MACE-MPA-0 (machine-learned potential) predicts that KTiPCl (R3m) has a volume per atom of 23.3 Å3/atom.
PBE predicts that Sn₂GeSi (P3m1) (+3% uniaxial deformation along [0001]) has a volume per atom of 29.2 Å3/atom.
PET-OMat-S+D3(BJ) (machine-learned potential) predicts that MgZnSiGeO₆ (R3) (under biaxial strain of -1.5% in the (0001) plane) has a volume per atom of 9.3 Å3/atom.
optB88-vdW predicts that Ni2In-type Cu₂In has a volume per atom of 15.6 Å3/atom.
PBE+U predicts that ZnZrF6 (Fm-3m) has a volume per atom of 16.7 Å3/atom.
MACE-MPA-0 (machine-learned potential) gives HfTiS₄ (R3̄m) a volume per atom of 17.0 Å3/atom.
r2SCAN predicts that AlSb has a volume per atom of 29.4 Å3/atom. In experiments on it, the volume is 28.86 Å³/atom (diffraction).
rev-vdW-DF2 gives TaWSe₄ (P3̄m1) (under biaxial strain of -0.5% in the (0001) plane) a volume per atom of 21.2 Å3/atom.
PET-OMat-S (machine-learned potential) gives BaTi₂Sb₂S (P4/mmm) (+1.6% uniaxial deformation along [001]) a volume per atom of 25.0 Å3/atom.
SevenNet-0 (machine-learned potential) predicts that SrPd₂Ge₂ (I4/mmm) (at 8 GPa) has a volume per atom of 18.8 Å3/atom.
PET-OMAD-S (machine-learned potential) gives Hf2Zr2WC5 (R-3m) (+0.5% biaxial strain in the (0001) plane) a volume per atom of 12.0 Å3/atom.
SevenNet-0 (machine-learned potential) predicts that HfNb₂V₃N₆ (P3m1) (+1% uniaxial deformation along [112̄0]) has a volume per atom of 10.1 Å3/atom.
PBEsol gives HgCuMgO₃ (Pmm2) (at 12 GPa) a volume per atom of 10.4 Å3/atom.
PET-MAD-S 1.6 (machine-learned potential) gives Sc₂YN₃ (P3̄m1) a volume per atom of 12.4 Å3/atom.
rev-vdW-DF2 predicts that Ni₂GeSi (Pmc2₁) (under biaxial strain of -2.4% in the (001) plane) has a volume per atom of 12.7 Å3/atom.
r2SCAN predicts that TiMoN₂ (P6̄m2) (at 6 GPa) has a volume per atom of 9.7 Å3/atom.